First-principles data

Calculations on YTiRuO6 (C2/m) with HSE06 yield a calculated smallest direct gap of 2.73 eV and a calculated band gap in the presence of spin-orbit coupling of 2.68 eV.
Calculations on InAl4N5 (Cmc21) with HSE06 yield a calculated smallest direct gap of 3.37 eV, a calculated band gap in the presence of spin-orbit coupling of 3.37 eV, a density ρ of 4.31 g cm⁻³ and an E_compound − E_competing phases of 64 meV atom⁻¹. When Al0.8In0.2N (alloy, P63mc) is measured, the band gap is 4.44 eV (film, in the basal plane, 300 K, spectroscopic ellipsometry).
With r2SCAN+rVV10, we obtain for TlBiGe2Te6 (R3) a calculated smallest direct gap of 0.51 eV.
Calculations on HBO (Pmmn) with HSE06+D3 yield a calculated smallest direct gap of 7.06 eV, a density ρ of 1.48 g cm⁻³ and an E_compound − E_competing phases of 87 meV atom⁻¹.
Calculations on SeSn (No. 62) with HSE06+D3 yield a calculated smallest direct gap of 0.91 eV, a density ρ of 6.51 g cm⁻³ and an E_compound − E_competing phases of -120 meV atom⁻¹. In the lab, SeSn (Pnma) shows a smallest direct gap of 1.07 eV (orthorhombic (GeS-type, Pnma), single crystal, 20 K, photoreflectance) and a density of 6.18 g/cm³ (orthorhombic).
Calculations on P-AuBr with HSEsol yield a calculated smallest direct gap of 2.70 eV and a density ρ of 7.89 g cm⁻³. When AuBr (phase not stated) is measured, the density is 7.9 g/cm³.
With HSE06, we obtain for CuAu-ordered CuInTe2 (P-4m2) a calculated smallest direct gap of 0.82 eV. In the lab, CuInTe2 (I-42d) shows a band gap of 1.06 eV.
Calculations on corundum-type Mg4Nb2O9 with HSE06 yield a calculated smallest direct gap of 5.27 eV.
With HSE06, we obtain for cubic pyrochlore O7Pb2Ta2 a calculated smallest direct gap of 2.69 eV, a calculated band gap in the presence of spin-orbit coupling of 2.58 eV, a density ρ of 9.60 g cm⁻³ and an E_compound − E_competing phases of 78 meV atom⁻¹.
With HSE06, we obtain for Al2O5Si (No. 15) a calculated smallest direct gap of 8.00 eV, a density ρ of 4.01 g cm⁻³ and an E_compound − E_competing phases of 92 meV atom⁻¹. Experiment gives Al2O5Si (Pnma) a band gap of 9.1 eV (single crystal, XPS valence edge plus core-level electron energy loss onset). Experiment gives Al2O5Si (andalusite, Pnnm) a density of 3.15 g/cm³ (specific gravity of mineral).
Calculations on BF7S (No. 121) with HSE06+D3 yield a calculated smallest direct gap of 7.94 eV, a density ρ of 1.54 g cm⁻³ and an E_compound − E_competing phases of 13 meV atom⁻¹.
With HSE06, we obtain for P8RuTh (No. 163) a calculated smallest direct gap of 0.95 eV.